First-principles data

According to DFT (r2SCAN), L12 TiAl<sub>3</sub> (-2% uniaxial deformation along [110]) has an atomic volume of 15.3 Å^3/atom. At the Hartree-Fock level, triclinic C<sub>19</sub>Cr<sub>2</sub>Fe<sub>3</sub>O<sub>19</sub>Sb<sub>2</sub> (P-1, no. 2) (-3% strain along the [010] axis, no transverse cell relaxation) shows a calculated minimum vertical band gap of 7.786 eV. According to DFT (PBEsol), rhombohedral LaLuAl<sub>2</sub>O<sub>6</sub> (lanthanum lutetium aluminum oxide) (R32, no. 155) has a volumetric mass density of 7.416 g/cm3, a nearest-neighbor distance averaged over all atoms of 1.976 Å, a lattice constant a of 5.297 Å, a unit cell dimension c of 12.82 Å and an average nearest-neighbor distance at the 3-coordinate Lu site of 2.226 Å. According to DFT (r2SCAN), orthorhombic V<sub>5</sub>Mn<sub>6</sub>Si (vanadium manganese silicide) (Cmmm, no. 65) (remark: doubtful) has an atomic volume of 13.2 Å^3/atom. According to DFT (r2SCAN), trigonal Ta-Co-Ni-Al compound Ta<sub>3</sub>Co<sub>7</sub>NiAl (P3m1, no. 156) has an electronic density of states near the Fermi level (within about 0.4 eV) of 0.989 states/eV per atom, a spin polarization P close to the Fermi level of -20.53 % and a maximum spin magnetic moment on a single atom of 1.727 μB. According to HSE06+D3, rhombohedral HfSn<sub>2</sub>Se<sub>6</sub> (hafnium tin selenide) (R-3, no. 148) ((0001)-plane biaxial strain: -2%) has a lattice constant a of 6.454 Å, a unit cell dimension c of 19.45 Å, a volumetric mass density of 6.317 g/cm3, a nearest-neighbor distance averaged over all atoms of 2.674 Å, a shortest bond length from Sn to its first coordination sphere of 2.680 Å and a first-shell Sn bond distance (max.) of 2.681 Å. According to revTPSS, MnP-type PdSi (Pnma) (at 3 GPa) has an electronic density of states near the Fermi level (within about 0.2 eV) of 0.247 states/eV per atom. According to PET-OMat-S (machine-learned potential), orthorhombic MgCuAgI<sub>4</sub> (magnesium copper silver iodide) (Ama2, no. 40) has a polycrystalline shear wave velocity of 1.186 km s⁻¹ and a Θ<sub>D</sub> (elastic) of 119.1 K. According to DFT (PBEsol), monoclinic Fe-Co-Pd-Ni compound Fe<sub>3</sub>Co<sub>2</sub>PdNi<sub>6</sub> (Pm, no. 6) has a volumetric mass density of 9.377 g/cm3, a nearest-neighbor distance averaged over all atoms of 2.439 Å, a lattice constant a of 5.018 Å, a unit-cell edge length b of 3.481 Å, a unit cell dimension c of 7.937 Å and a conventional-cell β of 108.1 degrees. According to HSE06+D3, 1T-HfS<sub>2</sub> (+2% strain along the [0001] axis, no transverse cell relaxation) has an electron effective mass m* of 0.58 m_e. According to PET-OMat-S+D3(BJ) (machine-learned potential), C3S8 (P-1) (at 4.5 GPa) (remark: without LO-TO splitting) has a maximum zone-center phonon frequency (no LO-TO splitting) of 1391 1/cm. According to MACE-MPA-0 (machine-learned potential), cubic CsLaTa<sub>2</sub>O<sub>6</sub> (cesium lanthanum tantalum oxide) (Fm-3m, no. 225) has a bulk modulus K of 179 GPa. According to hybrid DFT (HSE06), orthorhombic Zn<sub>2</sub>Hg<sub>2</sub>SSe<sub>2</sub>Te (Amm2, no. 38) has a strong-absorption edge at α = 10 × 10⁴ cm⁻¹ of 2.614 eV, an optical reflectance for 589 nm light of 23.34 %, a 589 nm refractive index of 2.849, an extinction coefficient k at 589 nm of 0.223, a 193 nm refractive index of 2.215 and an extinction coefficient k at 193 nm of 1.967. At the AM05 level, monoclinic Na<sub>4</sub>Au<sub>2</sub>I<sub>5</sub>Cl (C2/m, no. 12) shows an orientationally averaged effective hole mass (harmonic average) of 0.684 m_e. At the rev-vdW-DF2 level, cubic TiTe<sub>2</sub> (titanium telluride) (Pa-3, no. 205) shows an E<sub>f</sub> of -0.47 eV/atom. As measured, TiTe2 (P-3m1) has a formation enthalpy of -50.9 kcal/mol. At the vdW-DF3-opt2 level, eta-AuSn<sub>4</sub> (Ccce, no. 68) shows an electronic density of states near the Fermi level (within about 0.2 eV) of 0.454 states/eV per atom. At the HLE16 level, Sr2LuBiO6 (C2/m) (remark: doubtful) shows an orientationally averaged effective hole mass (harmonic average) of 2.768 m_e. According to MACE-MPA-0 (machine-learned potential), orthorhombic SrNiF<sub>4</sub> (strontium nickel fluoride) (Cmcm, no. 63) (remark: without LO-TO splitting) has a maximum zone-center phonon frequency (no LO-TO splitting) of 541 1/cm. According to DFT (r2SCAN), orthorhombic CsNpAgS<sub>3</sub> (cesium neptunium silver sulfide) (Cmcm, no. 63) has a magnetic moment of 0.50 μ_B/atom. According to GW (G0W0 from HSE06), orthorhombic ZrSeTe (I2<sub>1</sub>2<sub>1</sub>2<sub>1</sub>, no. 24) has a calculated band-gap energy of 2.26 eV. According to hybrid DFT (HSE06), monoclinic CO<sub>2</sub> (Cc, no. 9) has an atomic volume of 7.9 Å^3/atom. As measured, CO2 (Pa-3) has a volume of 14.82 Å³/atom (150 K, diffraction). At the hybrid DFT (HSE06) level, cubic Ba-Zr-Ir-Al compound BaZrIrAl (F-43m, no. 216) shows an electron effective mass m* of 0.22 m_e. According to DFT-LDA, B20 MnSi (P213) has an electronic density of states near the Fermi level (within about 0.2 eV) of 0.900 states/eV per atom, a spin polarization P close to the Fermi level of -12.83 % and a maximum spin magnetic moment on a single atom of 0.732 μB. In the lab, it shows an ordered moment of 0.4 μB (B20, for Mn, approximate, helical ordered state). At the hybrid DFT (HSE06) level, hexagonal TaMoC<sub>2</sub> (tantalum molybdenum carbide) (P-6m2, no. 187) (under +2.25% shear between [0001] and [11-20]) shows a calculated band-gap energy of 0.00 eV.